With HSE06, we obtain for jeppeite (potassium hexatitanate) [C2/m, No. 12] an average volume per atom of 12.6 Å3/atom. Experiment gives K2Ti6O13 (C2/m) a volume of 12.73 Å³/atom (diffraction).
With r²SCAN+rVV10, we obtain for c-zirconium(IV) oxide an average volume per atom of 10.9 Å3/atom. In experiments on it, the volume is 10.99 Å³/atom (diffraction).
Calculations on monoclinic GaV<sub>3</sub>O<sub>8</sub> [Cm, No. 8] with r²SCAN+U yield an average volume per atom of 11.4 Å3/atom.
With r²SCAN+rVV10, we obtain for Cd5TeS4 [R3m] an average volume per atom of 26.8 Å3/atom.
Calculations on orthorhombic UNiIr [Imma, No. 74] with r2SCAN yield an average volume per atom of 16.1 Å3/atom.
With r2SCAN, we obtain for tetragonal Tl<sub>2</sub>CdGeTe<sub>4</sub> [I-42m, No. 121] an average volume per atom of 32.9 Å3/atom. Experimentally, Tl2CdGeTe4 (I-42m) has a volume of 31.08 Å³/atom (175 K, diffraction).
With HSE06, we obtain for tetragonal CaY<sub>2</sub>Ge<sub>4</sub>O<sub>12</sub> [P4/nbm, No. 125] an average volume per atom of 13.5 Å3/atom.
Calculations on trigonal Ca<sub>4</sub>LaBi<sub>3</sub>O [P-31m, No. 162] with r2SCAN yield an average volume per atom of 27.9 Å3/atom.